{"compound": "TeO2", "space_group": "P42/mnm", "method": "r²SCAN+D3(BJ)", "atomic volume [Å^3/atom]": 14.3, "measured": "volume = 14.50 Å³/atom (diffraction)"}